formula	symmetry	system	expt.	theory	remark	result
trigonal zinc germanium nitride	P3m1	-	-	r2SCAN	doubtful: it includes the strain energy of another functional's geometry	formation energy -0.15 eV atom⁻¹
SnSi3C4	P-43m	+0.5% biaxial strain in the (111) plane	-	PBEsol	-	CBM effective mass 0.60 m₀
orthorhombic Sn$_2$ZrTiO$_6$	Pmm2	-	-	PBE	-	frequency of the lowest Γ-point optical mode (negative values denote imaginary frequencies) -45.67 cm⁻¹; mean electronic dielectric constant ε$_∞$ 6.248; directionally averaged long-wavelength refractive index 2.500
HfZrTi2Si8	Cm	+0.8% biaxial strain in the (001) plane	-	PBE	-	volume per atom 15.6 Å³/atom
L12 Cu$_3$Al	-	-	-	PBE	-	volume per atom 12.6 Å³/atom
4H-silicon carbide	P6$_3$mc	P63mc (form 1) before relaxation	density 3.2 g/cm³ (4-layer polytype, ceramic, sintered, mixed 4H/6H, powder with 1.69 wt% O), a = 3.079, c = 10.073 Å (4H)	PBEsol	-	density 3.204 g/cm3; mean nearest-neighbour distance 1.888 Å; unit-cell edge length a 3.083 Å; cell parameter along the c axis 10.09 Å; minimum distance from Si to any other atom 1.887 Å
orthorhombic Pt$_4$Pd$_2$GeSi$_2$	Immm	under uniaxial strain of +1.5% in the [010] direction	-	r2SCAN	-	unit-cell edge length a 3.908 Å; lattice parameter b 4.021 Å; cell parameter along the c axis 18.17 Å; density 13.05 g/cm3; mean nearest-neighbour distance 2.467 Å; shortest Ge–neighbor distance in the first coordination shell 2.529 Å
orthorhombic Tm$_4$Pr$_2$Co$_2$Sn	Immm	-	-	PBE	-	volume per atom 25.4 Å³/atom
Sr3Zr2SnO9	P4/mmm	on the lattice of Sr3Ti2SnO9	-	TPSS	-	directionally averaged hole effective mass (harmonic mean) 1.218 m₀
BaPbZr2O6	Cm	-1.5% biaxial strain in the (100) plane	-	PBEsol	-	calculated smallest direct gap 3.705 eV
cubic MnLi	Pm$\bar{3}$m	-	-	PBEsol	not the ground state	mean density of states in a window of roughly ±0.2 eV centred on E$_F$ 0.988 states/eV per atom; average v$_F$ 2.373 10⁵ m/s; spin polarisation in the vicinity of the Fermi level -72.97 %; highest spin magnetic moment among all atomic sites 3.552 Bohr magnetons
Fe5Mo3	Im-3m	+3.6% biaxial strain in the (111) plane, other dimensions held	-	PBE	-	mean nearest-neighbour distance 2.571 Å; shortest Mo–neighbor distance in the first coordination shell 2.571 Å; longest Mo bond length in the first coordination shell 2.653 Å
orthorhombic SnGe$_2$O$_6$	C222	-	-	rigid-ion Morse (force field)	-	volume per atom 19.2 Å³/atom
tetragonal KNa$_2$NiF$_5$	P4/mbm	-	-	r2SCAN	-	highest spin magnetic moment among all atomic sites 1.720 Bohr magnetons
hexagonal Mn$_2$IrCoGe$_2$	P$\bar{6}$m2	-2% equibiaxial strain in (0001)	-	MACE-MPA-0 (machine-learned potential)	-	volume per atom 13.3 Å³/atom
orthorhombic LaCoAl$_4$	Pmma	under uniaxial strain of -1.6% in the [001] direction	unstrained LaCoAl4 (Pmma): volume 18.40 Å³/atom (diffraction)	PBEsol	-	volume per atom 17.6 Å³/atom
monoclinic TaNbAsP	Cm	under uniaxial strain of +1.2% in the [010] direction	-	r2SCAN	-	unit-cell edge length a 12.03 Å; lattice parameter b 3.433 Å; cell parameter along the c axis 10.11 Å; density 9.443 g/cm3; mean nearest-neighbour distance 2.559 Å; shortest P–neighbor distance in the first coordination shell 2.518 Å
NiSi2	Fm-3m	-	-	PBEsol	-	K$_0$ 158 GPa
perovskite-type RbNbO3	Amm2	-	-	GW (G0W0 from PBE)	-	calculated smallest direct gap 4.372 eV
Ag2Ni3P	R-3m	-	-	PET-OMat-S (machine-learned potential)	-	C$_{44}$ 54.94 GPa
orthorhombic Fe$_2$RuPd$_2$Ni$_3$	Pmm2	+1.5% equibiaxial strain in (010)	-	PET-OMat-S (machine-learned potential)	-	strain energy 4.370 meV/atom; average in-plane stress (tensile positive) 3.593 GPa
monoclinic YSc$_4$InN$_6$	C2/m	+2.4% equibiaxial strain in (001)	-	HSE06	-	calculated E$_{gap}$ 1.72 eV
orthorhombic Zn$_3$O$_2$S	Imm2	at 12 gigapascals	-	LDA	-	CBM effective mass 0.18 m₀
rhombohedral La$_2$ScAlO$_6$	R$\bar{3}$	+2% equibiaxial strain in (0001)	-	PBEsol	-	directionally averaged hole effective mass (harmonic mean) 0.965 m₀; strain energy 10.50 meV/atom; average in-plane stress (tensile positive) 7.213 GPa
ScIn3O6	R3	-	-	PBEsol	doubtful	directionally averaged hole effective mass (harmonic mean) 2.019 m₀
rhombohedral ordered Mg$_{0.5}$Zn$_{0.5}$Te	R3m	-	-	PBE	-	C$_{33}$ 62.63 GPa; C$_{44}$ 11.29 GPa
tetragonal TaMoC$_2$	P4/mmm	-	-	PBEsol	-	K$_0$ 350 GPa
Ni5AuSn2	Amm2	-	-	PBEsol	-	density 11.26 g/cm3; mean nearest-neighbour distance 2.569 Å; unit-cell edge length a 4.307 Å; lattice parameter b 5.475 Å; cell parameter along the c axis 9.103 Å; mean bond length between the Ni site and its 12 nearest neighbours 2.663 Å
ScGaN2	R-3m	-1.5% uniaxial strain along [0001]	-	PBEsol	-	calculated E$_{gap}$ 1.37 eV
hexagonal ZrWN$_2$	P$\bar{6}$	-1.5% equibiaxial strain in (10$\bar{1}$0)	-	LAK	-	mean density of states in a window of roughly ±0.4 eV centred on E$_F$ 0.141 states/eV per atom; strain energy 10.10 meV/atom; average in-plane stress (tensile positive) -8.619 GPa
rhombohedral cadmium chloride	R$\bar{3}$m	+2% equibiaxial strain in (0001)	-	PBE+D3(BJ)	-	strain energy 3.914 meV/atom; average in-plane stress (tensile positive) 1.224 GPa
tetragonal NiC$_3$Sb$_4$	I$\bar{4}$2m	at 4 gigapascals	-	r2SCAN	-	mean density of states in a window of roughly ±0.2 eV centred on E$_F$ 0.094 states/eV per atom